formula & space group & system & method & remark & result & observed \\
\hline
YBS$_{3}$ & C2/m, no. 12 & - & DFT-r2SCAN & - & volume 18.2 Å³ per atom & - \\
Sc$_{3}$As$_{2}$S & Immm, no. 71 & - & DFT-HSE06 & doubtful: the average over energy may be far from the value at the Fermi level itself, and can even change the other way & density of states within about 0.2 eV of the Fermi level 0.229 states/eV per atom & - \\
W$_{4}$GaGe (tungsten gallium germanide) & P4/mmm, no. 123 & - & MACE-MPA-0 (machine-learned potential) & - & shear modulus (Hill average) 93.30 GPa; Young's modulus (Hill average) 250.1 GPa; elastic constant C11 368.8 GPa; elastic constant C12 211.9 GPa; elastic constant C13 206.1 GPa; elastic constant C33 361.3 GPa & - \\
PbGeSi$_{6}$ & Cm, no. 8 & - & DFT-r2SCAN & - & energy of formation 0.16 eV per atom & - \\
KLi$_{2}$As (potassium lithium arsenide) & R3m, no. 160 & - & DFT-HSE06 & - & theoretical band gap 0.87 eV & - \\
HfGe2 & Cmcm & -1.5% biaxial strain in the (001) plane & PET-MAD-S 1.6 (machine-learned potential) & - & volume 17.4 Å³ per atom & unstrained HfGe2 (Cmcm): volume = 18.03 Å³/atom (diffraction) \\
Li$_{2}$BaCaSb$_{2}$ (lithium barium calcium antimonide) & P-3m1, no. 164 & - & SCAN & doubtful: it includes the strain energy of another functional's geometry & energy of formation -1.05 eV per atom & - \\
Ca$_{4}$BiTe$_{2}$Cl & I4/mmm, no. 139 & - & BLYP & doubtful: it includes the strain energy of another functional's geometry & energy of formation -1.61 eV per atom & - \\
Sn2Si3Ge3 & Cm & - & vdW-DF3-opt1 & - & energy of formation 0.11 eV per atom & - \\
Sb$_{2}$S$_{2}$Te & R-3m, no. 166 & - & r²SCAN+D4 & - & volume 27.0 Å³ per atom & - \\
MgLaPtAu & R3m & - & r²SCAN+SOC & - & density of states within about 0.2 eV of the Fermi level 0.395 states/eV per atom; mean Fermi velocity 5.577 10⁵ m/s & - \\
TiPtNiZn intermetallic & I-4m2, no. 119 & - & MACE-MPA-0 (machine-learned potential) & - & volume 13.9 Å³ per atom & - \\